formula	space group	system	measured	method	result
TlTc2O8	P-1	-	-	r²SCAN+rVV10	formation energy -1.35 eV/atom
ordered AlSb₀.₅P₀.₅	No. 122	-	-	r²SCAN+rVV10	total magnetic moment per atom 0.00 μ_B/atom
Y7TiGeW7O32	P1	pH: 7	-	a Pourbaix diagram (r²SCAN+U, with tabulated energies of ions and oxides)	energy above the Pourbaix hull at pH = 7 and E = 1.23 V 0.29 eV/atom; fraction of non-O, non-H atoms dissolved or released as gas at pH 7 and 1.23 V 22 %; V(O-containing solid products)/V(parent) at pH 7, E = 1.23 V 0.8
beryllium aluminate (BeAl₂O₄)	No. 51	-	BeAl2O4 (orthorhombic, Pnma): formation enthalpy = -3.4072 eV/atom (298 K)	DFT-r2SCAN	formation energy -3.11 eV/atom
LuYAl₂O₆	No. 31	-	-	DFT-HSE06	theoretical E_gap 7.71 eV
(110) ordered In₀.₇₅Ga₀.₂₅Sb surface	No. 215	-	-	r²SCAN+rVV10	specific surface energy 0.57 J/m²
La₄HfIr₃O₁₄	No. 166	-	-	DFT-r2SCAN	cell volume per atom 13.4 Å3/atom
KNaSbOF5	P4212	-	-	DFT-r2SCAN	total magnetic moment per atom 0.00 μ_B/atom
NiSn₆O₈	No. 225	-	-	DFT-r2SCAN	theoretical E_gap 1.44 eV
CsSc8Si2Te8	P2/m	-	-	r²SCAN+rVV10	crystallographic density Dx 4.68 g cm⁻³; E_hull (compound itself excluded from the hull) 44 meV/atom; cohesive energy of the solid 4.67 eV/atom; density of states at the Fermi level 0.13 per eV per atom
ordered In₀.₅Al₀.₅P	No. 115	-	-	DFT-r2SCAN	shear modulus 42 GPa; Young modulus 107 GPa
BaZn₂As₂	No. 164	-	BaZn2As2 (Pnma): volume = 23.19 Å³/atom (diffraction)	r²SCAN+rVV10	cell volume per atom 23.7 Å3/atom
ZrSnO3	P21/c	-	-	DFT-HSE06	cell volume per atom 16.0 Å3/atom
Sc₆Hf₈N₁₅	No. 87	-	-	DFT-r2SCAN	shear modulus 176 GPa; Young modulus 425 GPa
KInTe2	I4/mcm	-	volume = 33.53 Å³/atom (diffraction)	r²SCAN+rVV10	cell volume per atom 34.0 Å3/atom
Cu₂Zn₃SiS₆	No. 5	-	-	DFT-HSE06	cell volume per atom 18.9 Å3/atom
Rb₂Rh₄SiAs₃	No. 38	-	-	DFT-r2SCAN	formation energy -0.70 eV/atom
Sr2ZnO3	Immm	-	-	DFT-r2SCAN	total magnetic moment per atom 0.00 μ_B/atom
K₂Th₃As₃S₂	No. 139	face: (0 0 1)	-	r²SCAN+rVV10	{001} Wulff area fraction 58 %
(001) CaYNi₂Ga₂ surface	No. 99	no spin	-	DFT-PBEsol	specific surface energy 0.63 J/m²
Ba₃AgN	No. 221	-	-	DFT-PBEsol	theoretical E_gap 0.00 eV
Ag	Fm-3m	-	volume = 17.06 Å³/atom (diffraction)	r²SCAN+rVV10	cell volume per atom 16.9 Å3/atom
sulvanite-type copper tantalum telluride	-	element: Cu	-	r²SCAN+rVV10	average binding energy of interstitial Cu -0.76 eV; ΔV/V0 on Cu insertion 1.6 %; copper uptake in atoms per formula unit 4
Li₃SiTe₃	No. 162	-	-	DFT-r2SCAN	r2SCAN high-frequency relative permittivity 5.70